First-principles data

Rb2CoF4 (I4/mmm), +2% uniaxial strain along [110]; r2SCAN meta-GGA; lattice constant a 4.160 Å; lattice constant c 13.56 Å; density 4.330 g/cm³; mean distance to the nearest neighbour 2.255 Å; shortest distance from Rb to its first shell of neighbours 2.819 Å; longest distance from Rb to its first shell of neighbours 2.979 Å [lab value: unstrained Rb2CoF4 (K2NiF4 type, I4/mmm): a = 4.135, c = 13.67 Å]
B11 TiAu (#129), -3% (110) biaxial strain; r2SCAN meta-GGA; lattice constant a 3.311 Å; lattice constant c 5.908 Å; density 12.57 g/cm³; mean distance to the nearest neighbour 2.644 Å; shortest distance from Ti to its first shell of neighbours 2.644 Å; longest distance from Ti to its first shell of neighbours 3.311 Å [lab value: unstrained TiAu (P4/nmm): a = 3.335, c = 6.028 Å]
CsHI2 (#140); HSE06 hybrid DFT; lattice constant a 8.428 Å; lattice constant c 9.935 Å; density 3.649 g/cm³; mean distance to the nearest neighbour 2.437 Å; shortest distance from I to its first shell of neighbours 1.908 Å; longest distance from I to its first shell of neighbours 1.908 Å
RhPdAs (#189), +1% axial strain in the [0001] direction; r2SCAN meta-GGA; lattice constant a 6.427 Å; lattice constant c 3.760 Å; density 10.53 g/cm³; mean distance to the nearest neighbour 2.464 Å; shortest distance from As to its first shell of neighbours 2.398 Å; longest distance from As to its first shell of neighbours 2.723 Å
Si2H2Cl4 (P21/c), +1% uniaxial strain along [001]; r2SCAN+rVV10; lattice constant a 6.982 Å; lattice constant b 6.435 Å; lattice constant c 8.388 Å; density 1.831 g/cm³; mean distance to the nearest neighbour 1.763 Å; shortest distance from H to its first shell of neighbours 1.475 Å
boron monoselenide (BSe) (#164); r2SCAN+D3(BJ); lattice constant a 3.252 Å; lattice constant c 7.153 Å; density 4.552 g/cm³; mean distance to the nearest neighbour 1.885 Å
CoNiGeSi (#6), +1% (001) biaxial strain; r2SCAN meta-GGA; lattice constant a 5.214 Å; lattice constant b 3.318 Å; lattice constant c 5.783 Å; density 7.247 g/cm³; mean distance to the nearest neighbour 2.289 Å; shortest distance from Si to its first shell of neighbours 2.247 Å
Nb2Cu (P63/mmc), at 20 GPa; r2SCAN meta-GGA; lattice constant a 4.367 Å; lattice constant c 5.283 Å; density 9.492 g/cm³; mean distance to the nearest neighbour 2.561 Å; shortest distance from Cu to its first shell of neighbours 2.521 Å; longest distance from Cu to its first shell of neighbours 2.846 Å